Simulation summary

[BEEF-vdW] GdCu4In in F-43m: highest spin magnetic moment among all atomic sites = 6.754 μ_B; vs expt.: ordered moment 6.9 μB (for Gd, 2 K, hot-neutron powder diffraction)
[DFT-HSE06] HfCoNiGa in F-43m, (110) surface, 8.5 Å film: electronic density of states near the Fermi level (within about 0.2 eV) = 0.321 states/eV per atom, spin polarization near the Fermi level = -8.28 %, highest spin magnetic moment among all atomic sites = 1.744 μ_B
[SCAN+rVV10] Ti₇VSi₈ in Pmmm: electronic density of states near the Fermi level (within about 0.4 eV) = 0.584 states/eV per atom
[r2SCAN+SOC] Mg₆ZnGa in C2/m, neutral V(Mg) defect (next to 1 Ga, 10 Mg and 1 Zn), 32-atom cell, from the pure elements (remark: doubtful: it includes the strain energy of another functional's geometry): E_f = 0.62 eV
[DFT-PBEsol] 2H beta-CuCNS, W(Cu) defect, 1 in 8 (remark: doubtful: the moment doesn't fit the electron count, so bands are partly filled on this k-mesh): total magnetic moment per cell = 0.775 μ_B, highest spin magnetic moment among all atomic sites = 0.265 μ_B
[GFN1-xTB (tight binding)] WTiMo₂Se₈ in Cm, N(Se) defect (site 4 of 8), 1 in 16 (remark: doubtful: this method may have relaxed the cell to another structure than the given one): electronic density of states near the Fermi level (within about 0.4 eV) = 0.491 states/eV per atom
[r2SCAN+SOC] Ti3GaC in R-3m, Pb substituting for Ga, 1 in 7: electronic density of states near the Fermi level (within about 0.4 eV) = 0.671 states/eV per atom
[DFT-PBEsol] MnPd₂Pt₂Zn₃ in Pmmm: K0 = 182 GPa
[r2SCAN+SOC] TiHf₂NbC₄ in P2/m, neutral V(Hf) defect (site 2 of 2), 32-atom cell, from the pure elements (remark: doubtful: it includes the strain energy of another functional's geometry): E_f = 7.69 eV
[HISS+SOC] Pb4Se3Te in Imm2, (100) surface, 15.5 Å film: conduction band minimum below the vacuum level = 4.38 eV
[mBEEF] Ca₅Mg₄Y in P4/mmm: electronic density of states near the Fermi level (within about 0.4 eV) = 0.983 states/eV per atom
[DFT-PBEsol] Pt₂PdB in Cmcm, (100)-oriented surface, 5.1 Å film: surface energy per unit area = 1.89 J/m^2
[DFT-r2SCAN] CaPtH₄, film, in (001) orientation,, about 10 Å thick (on the ordered crystal's own axes): conduction band minimum below the vacuum level = 4.36 eV
[DFT-r2SCAN] trilayer nickelate La438, Fe(Ni) defect (site 1 of 2), 1 in 6 (remark: doubtful: the cells may be in different spin or electronic states, so their differences needn't come from the stated change): substitution energy E_sub = -1.38 eV
[DFT-r2SCAN] MnIr₂Ni₆ in P-1 (remark: not the ground state): unit-cell parameter a = 4.408 Å, b = 4.470 Å, unit-cell parameter c = 5.689 Å, crystal density = 12.35 g/cm³, mean NN distance = 2.475 Å, minimum interatomic distance = 2.433 Å
[optPBE-vdW] MnCr₂GeSe₆ in R3, neutral Xeᵢ defect, 30-atom cell, from the pure elements (remark: doubtful: it includes the strain energy of another functional's geometry): E_f = 4.72 eV
[DFT-r2SCAN] Sr₄Bi₂O in I4mm, (100)-oriented surface, 7.5 Å film: workfunction = 3.11 eV
[v2-sregTM] InB5P3As3 in Cm, neutral B vacancy (site 2 of 5), 36-atom cell: electronic density of states near the Fermi level (within about 0.4 eV) = 0.095 states/eV per atom
[AM05] Ga₂AlPAs₂ in P3m1: calculated largest gap near EF = 1.085 eV, calculated energy of the lowest unoccupied state relative to the highest occupied state = 1.085 eV
[DFT-PBEsol] Ta₄IrCo in P4/mcc: heat of formation = -0.32 eV per atom
[MS-PBEl] Ti₆RuSi₁₁ in P1, middle pair: electronic density of states near the Fermi level (within about 0.4 eV) = 0.459 states/eV per atom
[DFT-HSE06] Gd2S3 in Pnma, Se substituting for S (site 3 of 3), 1 in 24: calculated largest gap near EF = 1.091 eV, calculated energy of the lowest unoccupied state relative to the highest occupied state = 1.091 eV, total magnetic moment per cell = 112 μ_B, highest spin magnetic moment among all atomic sites = 7.016 μ_B; vs expt.: undoped Gd2S3 (phase not stated): band gap 2.55 eV
[DFT-r2SCAN] Ba5As2 in C2/c: unit-cell parameter a = 17.82 Å, b = 7.724 Å, unit-cell parameter c = 8.783 Å, crystal density = 4.630 g/cm³, mean NN distance = 3.349 Å, cell angle beta (conventional cell) = 96.90 deg
[r2SCAN-L] V₃WB₈ in P6/mmm (remark: doubtful: it includes the strain energy of another functional's geometry): enthalpy of mixing ΔH_mix from the P6/mmm end members VB₂ and WB₂ = -9.337 meV per atom
[GAM] In8PAs3Sb4 in Pmm2, Mg substituting for In (site 8 of 8), 1 in 16 (remark: doubtful): total magnetic moment per cell = 0.116 μ_B, highest spin magnetic moment among all atomic sites = 0.017 μ_B
[MACE-MPA-0 (machine-learned potential)] UHg2 in P6/mmm, (11-20) surface, 5.1 Å film: surface energy per unit area = 0.63 J/m^2
[SevenNet-l3i5 (machine-learned potential)] GdCuO₂ in R-3m: V/N = 16.4 Å³/atom
[DFT (LDA)] CoTi₂Ge₂ in P4/mbm, (100)-oriented surface, 6.1 Å film (remark: doubtful: it includes the strain energy of another functional's geometry): surface energy per unit area = 2.07 J/m^2
[DFT-r2SCAN] SrLa₄Ag₅, film, in (110) orientation,, about 8 Å thick, with Cd for the outermost Ag: electronic density of states near the Fermi level (within about 0.2 eV) = 1.183 states/eV per atom
[DFT-PBEsol] CuHg₂InSe₄ in Cm, (010)-oriented surface, 6.3 Å film: surface energy per unit area = 0.28 J/m^2
[PET-OMAD-S (machine-learned potential)] Y₄CTe₂ in C2/m, (001)-oriented surface, 14.6 Å film: surface energy per unit area = 0.52 J/m^2
[MACE-MPA-0 (machine-learned potential)] Ta4Rh5In in P4/mmm: V/N = 16.2 Å³/atom